Calculated properties

crystal & space group & case & method & remark & result & measured \\
\hline
indium monobromide & Cmcm & +1% uniaxial strain along [100] & LDA & - & calculated band gap 0.36 eV & unstrained InBr (Cmcm): band gap 2.13 eV (single crystal, 2 K, wavelength-modulated absorption) \\
Ag2 Ga1 Te4 V1 & I-4 & +1% uniaxial strain along [001] & BLYP & - & magnetic moment 0.25 μB per atom & - \\
C7 Hf1 Ta4 W2 & R3m & - & r²SCAN & - & lattice constant a 3.153 Å; lattice constant c 54.02 Å; density 14.50 g/cm³; mean distance to the nearest neighbour 2.219 Å; shortest distance from Hf to its first shell of neighbours 2.279 Å; longest distance from Hf to its first shell of neighbours 2.279 Å & - \\
bismuth disulfide & C2/m & +1% biaxial strain in the (001) plane & PBE+D3(BJ) & - & lattice constant a 15.96 Å; lattice constant b 4.037 Å; lattice constant c 11.19 Å; density 6.431 g/cm³; mean distance to the nearest neighbour 2.464 Å; shortest distance from S to its first shell of neighbours 2.055 Å & - \\
Al4 As3 P1 & Cm & - & SevenNet-0 (machine-learned potential) & - & lowest optical phonon at the zone centre (negative if imaginary) 90.53 cm⁻¹ & - \\
Hf1 N3 Ti2 & P-3m1 & - & MACE-MPA-0 (machine-learned potential) & - & elastic constant C44 165.8 GPa; Poisson's ratio (Hill average) 0.254; longitudinal speed of sound in a polycrystal 7.324 km/s; transverse speed of sound in a polycrystal 4.206 km/s; elastic Debye temperature 638.7 K & - \\
Al3 Ga3 N5 P1 & Cm & - & GGA-PBEsol & - & shortest distance from Al to its first shell of neighbours 1.853 Å; longest distance from Al to its first shell of neighbours 1.924 Å & - \\
Ge2 Mn3 Ru3 & Amm2 & - & PET-OMat-S (machine-learned potential) & - & volume 13.6 Å³ per atom & - \\
W3GeSi5 & Cm & -3% biaxial strain in the (010) plane, other dimensions held & GGA-PBE & doubtful & density of states within about 0.2 eV of the Fermi level 0.085 states/eV per atom & - \\
Mo1 Se1 Te3 W1 & P3m1 & - & rev-vdW-DF2 & - & calculated band gap 0.57 eV & - \\
Cu3AgBr4 & P-43m & +2% biaxial strain in the (001) plane, other dimensions held & CHGNet 0.3.0+D3(BJ) (machine-learned potential) & - & energy relative to the unstrained cell 5.351 meV/atom; mean in-plane stress, positive in tension 1.737 GPa & - \\
Lu1 O8 Ta2 Y1 & P2 & +2.4% biaxial strain in the (010) plane, other dimensions held & r²SCAN & - & mean distance to the nearest neighbour 1.998 Å; shortest distance from Ta to its first shell of neighbours 1.885 Å; longest distance from Ta to its first shell of neighbours 2.225 Å & - \\
RbN2 & I4/mmm & - & GGA-PBE & - & volume 22.3 Å³ per atom & - \\
2H-tungsten(IV) selenide & - & +2% uniaxial strain along [1-100] & GFN1-xTB (tight binding) & - & hole mass (harmonic mean over directions) 0.717 m_e; energy relative to the unstrained cell 3.978 meV/atom; uniaxial stress, positive in tension 3.299 GPa & WSe2 (monolayer, P63/mmc): hole mass 0.45 m_e (monolayer, temperature dependence of Shubnikov-de Haas oscillation amplitude) \\
perovskite-type rubidium niobate & Amm2 & -4.5% biaxial strain in the (001) plane, other dimensions held & GGA-PBEsol & - & energy relative to the unstrained cell 71.30 meV/atom; mean in-plane stress, positive in tension -20.72 GPa & - \\
Al5 B1 Sb6 & P3m1 & - & GGA-PBEsol & - & bulk modulus 57 GPa & - \\